First-principles data

ordered Sn$_{0.25}$Ge$_{0.75}$ [#156] by LDA -> density of states within about 0.2 eV of the Fermi level 0.090 states/eV per atom
B3 AlP by HSE06 -> calculated smallest direct gap 4.068 eV; vs experiment: smallest direct gap = 3.62 eV
Hf3ZrO8 [P-1] by r2SCAN+rVV10 -> energy relative to the I-42m order -0.148 meV/atom
wurtzite GaP by MS2 -> energy of formation -0.40 eV/atom; vs experiment: GaP (zincblende, F-43m): formation enthalpy = -102.5 kJ/mol (300 K)
Ba2 Mn1 O6 V1 [#225] by PBE+U -> volume 12.9 Å³/atom
Cr1 Nb1 O4 [#44] by PBE -> volume 17.8 Å³/atom
Fe2 Pd1 [#139] by PBEsol -> density 9.560 g/cm³, mean distance to the nearest neighbour 2.577 Å, lattice constant a 2.599 Å, lattice constant c 11.22 Å, mean distance from the Pd site to its 12 nearest neighbours 2.633 Å
Ag5AsBr2 [R-3m], at 1 GPa by PET-OMAD-S (machine-learned potential) -> volume 21.6 Å³/atom
LiH2N [I-4] by vdW-DF-C09 -> calculated band gap 3.21 eV
Mo1 S2, 2D sheet by r²SCAN -> electron affinity 4.45 eV
Ge2 Ru3 Si2 Zr1 [#6], fixed ZrPt$_3$Si$_2$Ge$_2$ cell by TPSS -> density of states within about 0.2 eV of the Fermi level 0.577 states/eV per atom
As1 Li1 Zn1 [#216], fixed LiZnP cell by B3PW91 -> calculated band gap 2.06 eV; vs experiment: unstrained As1 Li1 Zn1 (F-43m): band gap = 1.5 eV (direct)
fcc W by PBEsol -> density of states within about 0.2 eV of the Fermi level 1.270 states/eV per atom, mean Fermi velocity 4.914 10⁵ m/s
ScH2Cl [P6/mmm] by PBE -> bulk modulus 66 GPa
B1 In1 P2 [#187] by PET-MAD-S 1.6 (machine-learned potential) (remark: doubtful: it includes the strain energy of another functional's geometry) -> energy of formation 0.91 eV/atom
NbMo2 [P-3m1] by PBE (remark: doubtful) -> mean Fermi velocity 7.331 10⁵ m/s
Pb2 S2 Se1 Sn1 [#44], uniaxial [100] strain of -2% by PET-MAD-S 1.6 (machine-learned potential) -> volume 26.9 Å³/atom
Al1 Ga2 O12 P3 [#5] by PBE -> shortest distance from P to its first shell of neighbours 1.537 Å, longest distance from P to its first shell of neighbours 1.548 Å
La3Fe7Pt2 [R-3m] by PBE -> energy of formation -0.15 eV/atom
ordered Cd$_{0.5}$Zn$_{0.5}$S$_{0.5}$Se$_{0.5}$ [#25], (100) plane strained biaxially by +2.25% by PBE+D3 -> energy relative to the unstrained cell 8.023 meV/atom, mean in-plane stress, positive in tension 2.408 GPa
Al1 N1 by PBE -> lattice constant a 3.132 Å, lattice constant c 5.024 Å, density 3.189 g/cm³, mean distance to the nearest neighbour 1.904 Å; vs experiment: a = 3.114, c = 4.986 Å (2H), density = 3.26 g/cm³ (point group 6mm)
ordered Ca$_{0.5}$Sr$_{0.5}$TiO$_3$ [#25], (001) plane strained biaxially by -1% by r2SCANh -> calculated band gap 3.39 eV
O8 Si3 Zr1 [#156] by PBE -> energy of formation -2.86 eV/atom
TaNbO5 [P2/m], +2.25% biaxial strain in the (001) plane by PBE -> longest distance from O to its first shell of neighbours 1.947 Å, strain normal to the (001) plane -0.767 %
Ga3N2P [P63mc] by AM05 -> volume 14.2 Å³/atom
ordered Hf$_{0.5}$Zr$_{0.5}$O$_2$ [#7], (001) plane strained biaxially by +0.5% by HSE06@PBE -> calculated smallest direct gap 6.215 eV
α-Sn [Fd-3m] by PET-OMat-S (machine-learned potential) -> shear modulus (Hill average) 17.57 GPa, Young's modulus (Hill average) 44.93 GPa, elastic constant C11 48.67 GPa, elastic constant C12 26.43 GPa, elastic constant C44 23.86 GPa, Poisson's ratio (Hill average) 0.279; vs experiment: C11 = 69 GPa (inelastic neutron scattering), C12 = 29 GPa (diamond), C44 = 32 GPa (inelastic neutron scattering data); Sn (I41/amd): Poisson's ratio = 0.36; Sn (tetragonal, I41/amd): shear modulus = 18 GPa (298 K); Sn (β, I41/amd): Young's modulus = 49.9 GPa (293 K)
Cu1 S1 [#131] by PBEsol -> density of states within about 0.2 eV of the Fermi level 0.380 states/eV per atom, mean Fermi velocity 6.417 10⁵ m/s, elastic constant C11 127.0 GPa, elastic constant C12 36.99 GPa, elastic constant C13 77.66 GPa, elastic constant C33 201.7 GPa
L12 Pt3Mn [Pm-3m] by PBE -> net moment 1.05 μB/atom; vs experiment: saturation moment per atom = 1.01 μB (Cu3Au type, 0 K, ordered state)
ordered PbS$_{0.25}$Se$_{0.75}$ [#123] by LDA (remark: doubtful: it includes the strain energy of another functional's geometry) -> energy relative to the Pmm2 structure 0.03 meV/atom
Ca2 O4 Pb1 [#55] by PBE -> hole mass (harmonic mean over directions) 1.891 m_e
SnSiO4 [Pmma], at 1.5 GPa by PET-MAD-S 1.6 (machine-learned potential) -> volume 21.7 Å³/atom